Hf$_2$Mo in Cmcm, #63; HSE06 hybrid DFT; calculated VBM–CBM gap 0.00 eV
Nb3Zn2In in P4/mmm, on the lattice of Hf3Zn2In; DFT-LDA; DOS within ~0.2 eV of E$_F$ 0.591 states/eV per atom
Sc$_2$InN$_3$ in P$\bar{3}$m1, #164, at a pressure of 4 GPa; r2SCAN meta-GGA; unit-cell edge length a 3.220 Å; unit-cell edge length c 7.787 Å; density 5.861 g/cm^3; average nearest-neighbor distance 2.252 Å; shortest N–neighbor distance in the first coordination shell 2.236 Å; distance from nitrogen to the furthest atom in its first coordination sphere 2.304 Å
La4Mg3Ga in R-3m, -1.5% uniaxial strain along [1-100]; DFT (PBEsol); cell volume per atom 28.3 Å³/atom
Na$_2$Li$_2$SSe in P4mm, #99; DFT (PBEsol); C$_{33}$ 61.08 GPa; C$_{44}$ 22.29 GPa; Hill-averaged Poisson ratio 0.232; polycrystalline longitudinal elastic wave velocity v$_l$ 5.025 km s⁻¹; transverse elastic wave velocity in the polycrystal 2.968 km s⁻¹; Debye temperature Θ$_D$ from the average sound velocity 369.4 K
AlGa$_4$N$_3$O$_3$ in Pmm2, #25; DFT-LDA; cell volume per atom 11.8 Å³/atom
InGa$_3$N$_4$ in R3m, #160, +1.5% shear, axes [1$\bar{1}$00] and [11$\bar{2}$0]; r2SCAN meta-GGA; minimum optical phonon frequency ω$_{min}$ at the Γ point (imaginary modes negative) 75.95 cm-1
Si3Ge2C in Imm2; SevenNet-l3i5 (machine-learned potential) (remark: doubtful: it relaxed to a cell whose proportions differ from the given one's by over 8%); cell volume per atom 17.4 Å³/atom
barium titanium trisulfide (BaTiS$_3$) in Cmmm, #65; DFT (PBEsol); minimum optical phonon frequency ω$_{min}$ at the Γ point (imaginary modes negative) -117.9 cm-1
ScRhPt2 in #123, -2% uniaxial strain along [100]; HSE06 hybrid DFT; cell volume per atom 15.2 Å³/atom
Ag in Fm-3m, -0.8% uniaxial strain along [111]; WC; cell volume per atom 16.8 Å³/atom [experiment: unstrained Ag (Fm-3m): volume 17.05 Å³/atom (293 K, diffraction)]
LuAu$_2$In$_2$ in I4/mmm, #139, fixed LaAu$_2$In$_2$ cell; r2SCAN meta-GGA; c-axis resistivity–mean free path product 13.57 10⁻¹⁶ Ω m²
Ir$_4$P$_4$TeS$_3$ in R3, #146; r2SCAN+D3(BJ)-ATM; electron effective mass 0.59 m₀
LaZnSi in P6$_3$/mmc, #194; r2SCAN meta-GGA; enthalpy of formation -0.73 eV/atom
V$_6$C$_3$N$_2$ in C2/m, #12; PBEsol+DMFT; largest paramagnetic-state d-shell local moment at long times 0.149 μ_B; largest instantaneous d-shell moment m$_{inst}$ 1.763 μ_B; mass enhancement m*/m 1.252
MgAu$_4$Sn in F$\bar{4}$3m, #216; r2SCAN meta-GGA; density 12.98 g/cm^3; average nearest-neighbor distance 2.915 Å; unit-cell edge length a 7.809 Å; mean bond length at the Au site for 6-fold coordination 2.761 Å
Hf$_2$TiC$_3$ in I4/mmm, #139; DFT (PBEsol) (remark: without LO-TO splitting); highest Γ-point phonon frequency 706 cm-1
BaIr2Ru in R3m, on the lattice of BaIr2Ni; r2SCAN meta-GGA; average nearest-neighbor distance 2.646 Å; average Ru-site bond length (6 nearest neighbors) 2.540 Å
aluminium niobate (AlNbO$_4$) in Cmmm, #65, under uniaxial strain of +1.5% in the [100] direction; r2SCAN meta-GGA; total energy per atom referenced to zero strain 4.049 meV atom⁻¹; uniaxial normal stress (compression negative) 8.704 GPa
Ba$_4$SbP in P4/mmm, #123; HSE06 hybrid DFT (remark: without LO-TO splitting); highest Γ-point phonon frequency 190 cm-1
Cu2TlAlTe4 in I-42m; HISS+SOC; calculated smallest direct gap 0.449 eV
Sr$_2$Ca$_2$Ru$_4$SiGe$_3$ in I4mm, #107, +0.8% isotropic strain within the (001) plane; r2SCAN meta-GGA (remark: without LO-TO splitting); highest Γ-point phonon frequency 361 cm-1
Y$_2$ZnIn in Fm$\bar{3}$m, #225, (110)-plane biaxial strain: +1.5%, cell clamped out of plane; r2SCAN meta-GGA; average nearest-neighbor distance 3.193 Å; shortest Y–neighbor distance in the first coordination shell 3.191 Å; distance from yttrium to the furthest atom in its first coordination sphere 3.229 Å
Ti$_3$Mo$_2$ in R$\bar{3}$m, #166; rMS-RPBEl; DOS within ~0.2 eV of E$_F$ 1.234 states/eV per atom